Calculated properties

Experiment gives SrO2 (I4/mmm) a volume of 13.76 Å³/atom (diffraction). SrO2 [C2/c] was studied in r2SCAN+rVV10, where its volume equals 14.6 Å³ per atom. Zr3W(P2O7)4 [#1] was studied in r2SCAN meta-GGA, where its formation energy equals -2.67 eV per atom.